First-principles data

PBEsol predicts that TiN (remark: doubtful) has a ΔH$_f$ of -1.91 eV per atom. Measurements on it find a formation enthalpy of -337.9 kJ/mol (B1, 298.15 K). MACE-MPA-0+D3(BJ) (machine-learned potential) predicts that MoSSe (No. 187) (-1% biaxial strain in the (0001) plane) has an E(ε) − E(0) of 3.438 meV/atom and a mean in-plane normal stress in the tension-positive convention of -2.964 GPa. PBEsol gives In$_3$Ga$_2$AsSb$_4$ (No. 160) a mean atomic volume of 31.0 Å^3/atom. r2SCAN gives AgInCuSn (No. 6) (at 6 GPa) a N(E) within ~0.2 eV of E$_F$ of 0.307 states/eV per atom. r2SCAN predicts that HgTe (No. 216) (on the lattice of CdTe) has a mean NN distance of 2.840 Å and an average Hg-site bond length (4 nearest neighbors) of 2.840 Å. r2SCAN predicts that Cu3Au-type TiZn$_3$ has a calculated band-gap energy of 0.00 eV. PBEsol predicts that ε-CoSi (-1% uniaxial strain along [001]) has an E(ε) − E(0) of 1.142 meV/atom and a stress along the uniaxial loading direction (positive for tension) of -3.299 GPa. PBEsol gives Ni$_9$Al$_2$Ge (No. 164) a mean atomic volume of 10.9 Å^3/atom. BLYP predicts that TiV2NbSe8 (Cmm2) has a N(E) within ~0.4 eV of E$_F$ of 0.610 states/eV per atom, a spin polarization near the Fermi level of 42.19 % and a highest spin moment of any atom of 1.248 μ_B. PBE gives hexagonal AgNiO$_2$ (No. 194) a net spin moment of 0.22 μ_B/atom. HSE06 predicts that GeHfO$_3$ (No. 221) (on the lattice of GeTiO3) has a calculated band-gap energy of 2.86 eV. r2SCAN predicts that Al₂GaInO₆ (R3) (+1% uniaxial strain along [0001]) has a strain averaged over the two transverse directions of -0.204 %. RPBE gives BiNbO$_4$ (No. 119) (at 5 GPa) a calculated minimum vertical band gap of 1.949 eV. Measurements on BiNbO4 (P-1) at ambient pressure find a band gap of 3.36 eV (powder, diffuse reflectance). WC predicts that half-Heusler LuPtBi has a N(E) within ~0.2 eV of E$_F$ of 0.070 states/eV per atom. PBEsol predicts that NiCuAl2 (P3m1) has an in-plane ρλ product of 9.876 10⁻¹⁶ Ω m² and a ρλ along the c-axis of 8.837 10⁻¹⁶ Ω m². PBEsol predicts that CuPt-ordered InGaP$_2$ (at 1 GPa) has an a-axis length of 3.980 Å, a lattice parameter c of 19.60 Å, a density of 4.567 g/cm3, a mean NN distance of 2.392 Å, a smallest first-neighbour distance of phosphorus of 2.338 Å and a maximum first-shell P–neighbour separation r$_{max}$ of 2.530 Å. r2SCAN gives Nb$_2$V$_2$CN$_3$ (No. 44) (+1.5% uniaxial strain along [001]) a mean atomic volume of 10.0 Å^3/atom. PET-OMat-S (machine-learned potential) gives Re6CdGeC2 (P4/mmm) a ΔH$_f$ of 0.54 eV per atom. PET-OMat-S (machine-learned potential) gives MnCoNi$_6$ (No. 123) (+1.6% biaxial strain in the (001) plane) a mean atomic volume of 11.2 Å^3/atom. PBE predicts that HfSnO$_4$ (No. 65) (+3% uniaxial strain along [100]) has a mean atomic volume of 13.0 Å^3/atom. SevenNet-0 (machine-learned potential) gives Zn6SnPbO2 (Fm-3m) a lowest Γ-point phonon frequency excluding acoustic modes (imaginary reported as negative) of -209.2 cm⁻¹. SCAN predicts that HfO2 (P42/nmc) (-0.5% biaxial strain in the (001) plane) has a calculated band-gap energy of 5.30 eV. Experimentally, unstrained HfO2 (monoclinic, P21/c) has a band gap of 5.7 eV. PBEsol predicts that TaNbN$_2$ (No. 150) has an a-axis length of 5.186 Å, a lattice parameter c of 5.789 Å, a density of 11.15 g/cm3, a mean NN distance of 2.075 Å, a smallest first-neighbour distance of niobium of 2.042 Å and a maximum first-shell Nb–neighbour separation r$_{max}$ of 2.159 Å. PBEsol predicts that α-Si$_3$N$_4$ (-2.4% biaxial strain in the (0001) plane) has a lowest Γ-point phonon frequency excluding acoustic modes (imaginary reported as negative) of 186.4 cm⁻¹ and a mean high-frequency relative permittivity of 4.310. In experiments on unstrained Si3N4 (phase not stated), the electronic permittivity is 4. PBE gives beta-FeB (Pnma) (+2% biaxial strain in the (001) plane) an a-axis length of 5.552 Å, a lattice constant b of 3.007 Å, a lattice parameter c of 3.948 Å, a density of 6.717 g/cm3, a mean NN distance of 1.970 Å and a smallest first-neighbour distance of boron of 1.808 Å. When FeB (Pnma) is measured, a = 5.493 Å (polycrystal, XRD, on the paper's own axes). When unstrained FeB (Pnma) is measured, the density is 6.75 g/cm³. MACE-MPA-0 (machine-learned potential) gives TiCoAl$_2$ (No. 225) (remark: doubtful: the cell is unstable against strain in DFT) a bulk modulus of 144 GPa. optB88-vdW predicts that B2 ScAl (-1.5% biaxial strain in the (001) plane) has a mean atomic volume of 19.1 Å^3/atom. PBEsol gives δ-AuSn (No. 194) (-3% biaxial strain in the (11-20) plane) a lowest Γ-point phonon frequency excluding acoustic modes (imaginary reported as negative) of 49.05 cm⁻¹. r2SCAN gives Hg$_3$SeTe$_2$ (No. 44) (remark: doubtful: it includes the strain energy of another functional's geometry) a ΔH$_f$ of -0.20 eV per atom. PBEsol gives 4H-SiC (started as P63mc) a calculated minimum vertical band gap of 3.247 eV. Measurements on SiC (3C, F-43m) find a smallest direct gap of 6.0 eV (298 K). PET-OMAD-S (machine-learned potential) gives CdZnSn2O6 (R3) (-1.5% uniaxial strain along [11-20], other dimensions held) an E(ε) − E(0) of 2.341 meV/atom and a stress along the uniaxial loading direction (positive for tension) of -4.135 GPa. PET-OMat-S (machine-learned potential) predicts that Ge$_9$C (No. 44) has a bulk modulus of 65 GPa.